Benchmark for C4H16ClI5N8S4 (P21/c)

### Volume
| source | value | notes |
|---|---|---|
| r²SCAN+rVV10 | 15.95 Å³/atom | calculated |
| expt. | 16.13 Å³/atom | 130 K, diffraction |